GeSi₅P₇N (space group Pm) was studied in PET-OMat-S (machine-learned potential), where its ω_max(Γ) of the simulation cell equals 829.5 1/cm.

Within r²SCAN, a freestanding sheet of Ta₃CrTe₇Se (remark: doubtful: it includes the strain energy of another functional's geometry) is found to have a formation enthalpy of -0.34 eV per atom.

The Bi_Sn defect in SnSi₃C₄ (space group R3m) (1 of 4 replaced) was studied in GGA-PBE, where its calculated maximum gap around the Fermi energy equals 0.537 eV and its calculated energy separation between the highest filled and lowest empty states equals 0.000 eV.

The Pt_Au defect in AuInTe₂ (space group R3m) (1 of 7 replaced) was studied in GGA-PBEsol, where its a equals 4.511 Å, its lattice parameter c equals 22.06 Å, its average distance from the dopant site to its 4 nearest neighbors equals 2.583 Å and its change in cell volume per atom equals -0.915 %.

Within r²SCAN, the Al_Ga defect in YGa₂ (space group P6/mmm) (1 of 16 replaced) is found to have a N(E) within ~0.4 eV of EF of 0.421 states/eV per atom.

TiWGe₂Si₂(110) (space group F222) (film 8.2 angstroms in thickness) was studied in DFT-LDA (remark: doubtful: it includes the strain energy of another functional's geometry), where its γ_surf equals 2.28 J/m2.

Within DFT-LDA, the V_N[0] defect (next to 1 Mo and 3 W) in WMoN₂ (space group P3m1) (supercell of 36 atoms) is found to have a N(E) within ~0.4 eV of EF of 0.651 states/eV per atom.

Si₃C₂Ge (space group P2₁) was studied in PBEsol0, where its calculated maximum gap around the Fermi energy equals 1.690 eV and its calculated energy separation between the highest filled and lowest empty states equals 1.690 eV.

TiVO₄(100) (space group I4̄m2) (film 3.8 angstroms in thickness) was studied in DFT-LDA, where its total magnetic moment per atom equals 0.11 μ_B/atom.

Hf₂Au (space group I4/mmm) was studied in GGA-PBEsol, where its N(E) within ~0.2 eV of EF equals 0.363 states/eV per atom and its average band velocity magnitude at EF equals 4.939 10⁵ m/s.

When Cd0.5Zn0.5S0.5Se0.5 (wurtzite, P63mc) is measured, the band gap is 2.45 eV (film, 300 K, optical transmission). The (010) surface of CdZnSSe (space group Pmc21) (14.1 Å film) was studied in HSE06@PBE, where its calculated energy band gap equals 2.27 eV.

ditantalum carbide (space group P3̄1m) was studied in MACE-MPA-0 (machine-learned potential), where its GH equals 117.8 GPa, its modulus of elasticity (Hill average) equals 312.0 GPa, its stiffness matrix element C11 equals 456.1 GPa, its stiffness matrix element C12 equals 217.1 GPa, its stiffness matrix element C13 equals 216.1 GPa and its stiffness matrix element C33 equals 449.9 GPa.